DFT results

Bi₂ScAlO₆ [P4/mmm, no. 123], P = 4 GPa; PBE0; calculated smallest direct gap: 2.845 eV
zinc-blende InAs [F-43m], -4.5% biaxial strain in the (001) plane; RPBE; calculated band gap E_g: 0.00 eV [experiment: InAs (F-43m): band gap = 0.42 eV (at 2 K, by photoluminescence, on a single crystal)]
Fe₂S₃ [R3̄c, no. 167]; r²SCAN; volume: 13.8 A^3/atom
Pb₇S₅Te₂ [C2/m, no. 12], ε_[010] = +0.75%, uniaxial; LDA; calculated band gap E_g: 0.23 eV
Sc2InN3 [P-3m1], at 4.5 GPa; PBE; hole conductivity effective mass (directional harmonic mean): 0.407 m₀
FeCo₃ [P4/mmm, no. 123], biaxial ε_∥ = -1%, (001) plane; MACE-MPA-0 (machine-learned potential) (remark: doubtful: it relaxed to a cell whose proportions differ from the given one's by over 8%); energy relative to the unstrained structure: 0.556 meV per atom; ⟨σ_∥⟩ (tension positive): -0.786 GPa
In₃BN₄ [Cmc2₁, no. 36]; PET-OMat-S+D3(BJ) (machine-learned potential); volume: 12.4 A^3/atom
ZnSiO₃ [Pnma, no. 62]; HSE06; calculated smallest direct gap: 5.803 eV
Nb₂O₅ [Pbam, no. 55], biaxial ε_∥ = +1.5%, (010) plane; LDA (remark: doubtful); hole conductivity effective mass (directional harmonic mean): 5.521 m₀
ordered Ga₀.₅Al₀.₅As [P3m1, no. 156]; PBE; bulk modulus: 63 GPa
CrNbO4 [Cmmm]; PW91; magnetization M: 0.50 μ_B/atom
α-BeCl2 [Ibam], +2.4% biaxial strain in the (001) plane; LDA; calculated smallest direct gap: 6.359 eV
Ba₃ZnP₂Te [P4/mmm, no. 123]; MACE-MPA-0 (machine-learned potential) (remark: without LO-TO splitting); highest optical phonon frequency at Γ: 407 cm^-1
ordered Zn₀.₅Hg₀.₅I₂ [P4̄m2, no. 115], biaxial ε_∥ = +2.4%, (001) plane; PBE+D3(BJ) (remark: without LO-TO splitting); highest optical phonon frequency at Γ: 187 cm^-1
Co₃Cu₄Pt [P3m1, no. 156]; WC; near-Fermi-level density of states (DOS, window half-width ≈ 0.2 eV): 0.627 states/eV per atom; degree of spin polarisation around E_F: -48.08 %; highest spin moment of any atom: 1.642 μB
Cd4SSe3 [P3m1]; r²SCAN; formation energy per atom: -0.77 eV/atom
ordered Hf₀.₇₅Zr₀.₂₅ [Pmm2, no. 25], P = 1 GPa; PBEsol; near-Fermi-level density of states (DOS, window half-width ≈ 0.2 eV): 0.822 states/eV per atom; average band velocity magnitude at E_F: 3.276 10⁵ m/s
Co2CTe [Pmn21]; PET-OMat-S (machine-learned potential); bulk modulus: 138 GPa
ordered In₀.₅Al₀.₅GaAsBi [Pm, no. 6]; MACE-MPA-0 (machine-learned potential); formation energy per atom: -0.12 eV/atom
BaLaAg10 [Pmmm]; PET-MAD-S 1.6 (machine-learned potential); volume: 22.4 A^3/atom
cubic LaAlO3 [Pm-3m]; PET-OMat-S (machine-learned potential); volume: 11.1 A^3/atom [experiment: volume = 11.08 Å³/atom (diffraction)]
ZnPbSSe [P3m1, no. 156], P = 1.5 GPa; PET-OMAD-S (machine-learned potential); volume: 26.7 A^3/atom
InGa₂Sb₃ [P3m1, no. 156]; LDA (remark: without LO-TO splitting); highest optical phonon frequency at Γ: 219 cm^-1
ordered Ge₀.₅Si₀.₅O₂ [Cmmm, no. 65], at the lattice parameters of SnSiO₄; WC (remark: without LO-TO splitting); highest optical phonon frequency at Γ: 704 cm^-1